Calculated properties

Task: estimate the HLE17 result for BaPbSn2F8 (space group No. 44).
Answer: direction-averaged hole mass m_h (harmonic mean) 2.632 mₑ

Task: estimate the r²SCAN result for FrBaF3 (space group No. 221).
Answer: Γ-point frequency of the computational cell's topmost phonon branch 423.9 cm^-1

Task: estimate the LDA result for Pb4SnSe5 (space group C2/m).
Answer: mean atomic volume 26.8 A^3/atom

Task: estimate the evGW0@r2SCAN result for Ti2SnGeO8 (space group No. 65) (constrained to the Hf2SnGeO8 lattice).
Answer: calculated direct gap E_g,dir 3.001 eV

Q: What does r²SCAN give for Pb2MgCrO6 (space group I4/m)?
A: The mean atomic volume is 11.7 A^3/atom.

Q: What does PET-OMat-S+D3(BJ) (machine-learned potential) give for beta-gallium(II) selenide (space group No. 194)?
A: The wavenumber of the lowest-lying optical phonon at the Brillouin zone centre (negative if imaginary) is 21.47 cm^-1, the average lattice thermal conductivity at 300 K is 11.73 W/m-K, the κ_ph(300 K) perpendicular to the c axis is 16.91 W/m-K, the lattice thermal conductivity parallel to c (300 K) is 1.379 W/m-K and the direction-averaged lattice contribution to the thermal conductivity at 300 K with every element isotopically pure is 12.22 W/m-K.
Measurements on GaSe (P-6m2) find a thermal conductivity of 16.2 W/(m K) (single crystal, in the basal plane, 300 K, read from curves of Guseinov & Rasulov 1966) and a thermal conductivity of 2 W/(m K) (single crystal, along c, 300 K, read from curves of Guseinov & Rasulov 1966).

Q: What does PET-OMat-S (machine-learned potential) give for Ti4PtLi (space group P4/mmm)?
A: The Hill shear modulus is 29.39 GPa, the E_VRH is 76.49 GPa, the second-order elastic constant C11 is 101.2 GPa, the second-order elastic constant C12 is 47.40 GPa, the second-order elastic constant C13 is 56.78 GPa and the second-order elastic constant C33 is 65.58 GPa.

Q: What does GGA-PBEsol give for Fe4As3PTe4 (space group No. 1)?
A: The mean atomic volume is 17.1 A^3/atom.

Q: What does LDA give for CdZn2S3 (space group No. 119)?
A: The calculated direct gap E_g,dir is 1.568 eV.

Task: estimate the HSE06 result for HfNb3S6 (space group No. 148).
Answer: mean atomic volume 21.1 A^3/atom

Q: What does PET-OMAD-S (machine-learned potential) give for Y2Pt3PdSi2 (space group P3m1)?
A: The mean atomic volume is 17.8 A^3/atom.

Task: estimate the GGA-PBEsol result for dicalcium plumbide (space group No. 225) (remark: without LO-TO splitting).
Answer: highest phonon wavenumber at q = 0 (without LO–TO splitting) 169 cm^-1

Q: What does sX-LDA give for RhAg2Zn4 (space group No. 139)?
A: The calculated band-gap energy is 0.00 eV.

Q: What does PBEsol+D3(BJ) give for MgIn8 (space group No. 139) (remark: doubtful)?
A: The density of states N(E) averaged over approximately E_F ± 0.2 eV is 0.384 states/eV per atom.

Task: estimate the r²SCAN result for CsHBrI (space group No. 6) (remark: without LO-TO splitting).
Answer: highest phonon wavenumber at q = 0 (without LO–TO splitting) 1066 cm^-1

Task: estimate the PET-OMat-S (machine-learned potential) result for ZnMnSn (space group No. 129) (remark: not the ground state).
Answer: bulk modulus 64 GPa